Computed values

According to LDA, Mn₂PtIn₃ (P4/mmm, tetragonal) (keeping the Mn₂NiIn₃ lattice) has a net moment of 0.96 μB per atom.
At the r2SCAN level, FeAgO4 (I-4) (+0.8% biaxial strain in the (100) plane) shows a net moment of 0.18 μB per atom.
According to r2SCAN, SrYFe₂O₅ (P4/mmm, tetragonal) has a net moment of 0.95 μB per atom.
At the r2SCAN level, Fe5B2Si (I4/mcm) shows a net moment of 1.34 μB per atom. Measurements on Fe5B2Si (I4/mcm) find a saturation moment per atom of 1.169 μB (tetragonal Cr5B3-type, powder, 10 K, M(H) magnetisation).
According to LDA, Fe7Ni (Pmmm) (-0.75% biaxial strain in the (001) plane) has a net moment of 2.18 μB per atom.
According to MS-B86bl, O3-cobalt dioxide has a net moment of 0.33 μB per atom.
At the r2SCAN level, Mn2InTaO6 (R3) shows a net moment of 0.00 μB per atom.
According to optB86b-vdW+U, Ca2CrSbO6 (C2/m) (spins 120° spiral) has a net moment of 0.00 μB per atom. In the lab, Ca2CrSbO6 (P21/c) shows a saturation moment per atom of 0.235 μB (polycrystal, 2 K, magnetization).
According to LDA, MnCo₂PdNi₄ (P4̄m2, tetragonal) has a net moment of 1.01 μB per atom.
According to SOGGA, La₂MnRu₃As₄ (P4̄m2, tetragonal) (keeping the La₂MnCo₃As₄ lattice) has a net moment of 0.26 μB per atom.
According to r2SCAN+rVV10, Ru₄Co₂PdNi (Amm2, orthorhombic) has a net moment of 0.73 μB per atom.
At the r2SCAN level, Co₂MnGa (P4/mmm, tetragonal) (P4/mmm ordering, 67% unlike pairs) shows a net moment of 1.15 μB per atom. In experiments on Co2MnGa (L21 full Heusler (Cu2MnAl type), Fm-3m), the saturation moment per atom is 1.012 μB (magnetometry).
At the BEEF-vdW level, NiCo₄Ge₂ (R3̄m, rhombohedral) (-1.5% biaxial strain parallel to (0001)) shows a net moment of 0.29 μB per atom.
At the PBEsol level, lead iron tantalate (Pmm2, orthorhombic) (remark: not the ground state) shows a net moment of 0.38 μB per atom.
At the r2SCAN level, Fe3Co3Pt2Ni2 (P4mm) shows a net moment of 1.67 μB per atom.
According to LDA (VWN), manganese selenide (P3̄m1, trigonal) (+1% biaxial strain parallel to (0001)) has a net moment of 0.00 μB per atom.